First-principles data

Calculations on Ag2HgGeO2Te2 [C2] with GGA-PBEsol yield a ΔH_f of -0.40 eV atom⁻¹.
With GGA-PBEsol, we obtain for carbon replacing boron in tetragonal Fe₂B (site fraction 1/8) a ΔE_sub of 1.74 eV.
Calculations on hexagonal YPt₂Sn (101̄0) [P6₃/mmc, no. 194] (7.8 Å thick) with r2SCAN+rVV10+SOC yield an electronic density of states near the Fermi level (within about 0.2 eV) of 0.628 states/eV per atom.
With GGA-PBEsol, we obtain for trigonal Ir₂YO₆ [P3̄1m, no. 162] a total magnetic moment per atom of 0.32 μB/atom.
Calculations on rhombohedral Co₄Pt₂Cu (112̄0) [R3̄m, no. 166] (6.5 Å thick) with optB88-vdW yield a total magnetic moment per atom of 1.13 μB/atom.
With GGA-PBEsol, we obtain for rhombohedral Ag₂Cu₃ (101̄1) [R3̄m, no. 166] (4.7 Å thick) an E_vac − E_F of 4.50 eV.
With r2SCAN meta-GGA, we obtain for copper replacing palladium in B20 PdAl (site fraction 1/16) (remark: doubtful) a ΔE_sub of 1.14 eV.
Calculations on tetragonal FeNi₆Ga [P4/mmm, no. 123] with GGA-PBEsol yield an electronic density of states near the Fermi level (within about 0.4 eV) of 0.840 states/eV per atom, a spin polarization near E_F of -31.58 %, a largest single-site spin moment (m_max) of 2.767 μ_B, a MAE (positive for easy axis) of 0.006 meV atom⁻¹, a magnetocrystalline anisotropy constant K (K > 0 for an easy axis) of 0.085 MJ/m³ and an orbital magnetic moment of the most magnetic element of 0.049 μ_B.
Calculations on a neutral vacancy on the aluminum sublattice (next to 2 Al, 4 As and 2 Sb) in monoclinic ordered AlAs₀.₅Sb₀.₅ [Cm, no. 8] (32-atom host supercell) with OFR2 yield an electronic density of states near the Fermi level (within about 0.4 eV) of 0.367 states/eV per atom.
Calculations on Ga substituting for Ge in V4GeSiN2 [P-6m2] (1 in 4) with GGA-PBEsol yield an electronic density of states near the Fermi level (within about 0.4 eV) of 0.756 states/eV per atom.
Calculations on tetragonal YRh₂As₂ (100) [P4/nmm, no. 129] (4.2 Å thick) with r2SCAN meta-GGA yield an average nearest-neighbor distance of 2.510 Å, a slab thickness d between the centres of the outermost atoms of 2.657 Å and a shortest interatomic distance of 2.419 Å.
Calculations on tetragonal TaCo₅Cu₂ [I4/mmm, no. 139] with r2SCAN meta-GGA yield a total magnetic moment per atom of 0.78 μB/atom.
With r2SCAN meta-GGA, we obtain for magnesium replacing silicon in hexagonal BaSi₂ [P6/mmm, no. 191] (site fraction 1/24) (remark: doubtful: the cells may differ in a second way, such as a distortion that only some of them made, so their differences needn't come from the stated change) a lattice constant c of 5.162 Å and a volume change per atom of 1.695 %.
Calculations on the (10-11) surface of AlB2-type HfB2 [P6/mmm] (10.6 Å film) with r2SCAN+SOC yield an E_vac − E_F of 4.28 eV. Experiment gives HfB2 (P6/mmm) a work function of 3.54 eV (extrapolated to 0 K from linear high-temperature dependence).
Calculations on trigonal Mn₂SnF₆ [P3̄1m, no. 162] with r2SCAN+rVV10 yield an electron effective mass m* of 0.62 m0.
Calculations on a neutral calcium-on-antimony antisite (site 2 of 4) in triclinic CaSb₂S₄ [P1, no. 1] (relative to the pure elements, supercell of 28 atoms) with GGA-PBEsol (remark: doubtful) yield a defect formation energy of -3.31 eV.
Calculations on indium replacing magnesium in cubic MgYAu₂ [Fm3̄m, no. 225] (site fraction 1/8) with r2SCAN+SOC yield an electronic density of states near the Fermi level (within about 0.4 eV) of 0.454 states/eV per atom.
With HSE06+D3(BJ), we obtain for Hg substituting for In in Bi2Te3-type In2Te3 [R-3m] (1 in 14) a ΔE_sub of 0.92 eV.
Calculations on triclinic K₂MnHgCl₆ (110) [P1̄, no. 2] (7.2 Å thick) with r2SCAN meta-GGA (remark: not the ground state) yield an E_surf of 0.12 J m⁻².
With r2SCAN meta-GGA, we obtain for cubic ZnPb₃Si₂ [Pn3̄m, no. 224] a mass density of 7.634 g/cm³, an average nearest-neighbor distance of 2.972 Å, a unit-cell edge length a of 6.863 Å, a mean interatomic distance between zinc and its 4 nearest neighbouring atoms of 2.972 Å and a mean interatomic distance between lead and its 4 nearest neighbouring atoms of 2.972 Å.
Calculations on orthorhombic AlB₃N₃P [Imm2, no. 44] with r2SCAN+D3(BJ) yield an electronic density of states near the Fermi level (within about 0.4 eV) of 0.162 states/eV per atom.
With r2SCAN meta-GGA, we obtain for cubic SrPtIn (001) [P2₁3, no. 198] (10.5 Å thick) an E_surf of 0.79 J m⁻².
Calculations on NbW4Mo [P3m1] with MS-B86bl yield an electronic density of states near the Fermi level (within about 0.2 eV) of 0.388 states/eV per atom.
Calculations on monoclinic Bi₂O₂Se [C2/c, no. 15] with r2SCAN+D4 yield a cell volume per atom of 19.8 Å³/atom. In the lab, Bi2O2Se (I4/mmm) shows a volume of 18.49 Å³/atom (diffraction).
Calculations on antimony replacing cadmium in monoclinic ordered Cd₀.₂Zn₀.₈Se₀.₂Te₀.₈ [Cm, no. 8] (site fraction 1/5) with N12 yield a total spin moment m_s of the cell of 0.985 μ_B and a largest single-site spin moment (m_max) of 0.222 μ_B.
Calculations on the (010) surface of In3Ga2AsSb4 [Cm] (6.7 Å film) with HSE06 hybrid DFT yield an electron affinity of 4.33 eV.
With DFT-LDA, we obtain for tetragonal Tl₂SeCl₂Br₄ (101) [I4/m, no. 87] (17.4 Å thick) an electron affinity of 4.94 eV.
Calculations on Y substituting for La in LaGe2NbO8 [I-4] (1 in 4) with HSE06 hybrid DFT yield a calculated maximum gap around the Fermi energy of 4.212 eV and a calculated occupied-unoccupied gap of 4.212 eV.
With HISS, we obtain for the (110) surface of Pt2Ni8Ga [C2/m] (3.5 Å film) a calculated energy gap of 0.00 eV.
With HSE12s, we obtain for orthorhombic YScTi₂V₂Ir₄ [C222, no. 21] a cell volume per atom of 17.9 Å³/atom.
Calculations on hafnium replacing tantalum (site 2 of 2) in 6R-TaSe₂ [R3m, no. 160] (Hf doping level: 25%) with rVV10 yield an electronic density of states near the Fermi level (within about 0.4 eV) of 0.532 states/eV per atom.
With PET-OMAD-S (machine-learned potential), we obtain for ScZn2 [P6/mmm] a cell volume per atom of 16.7 Å³/atom.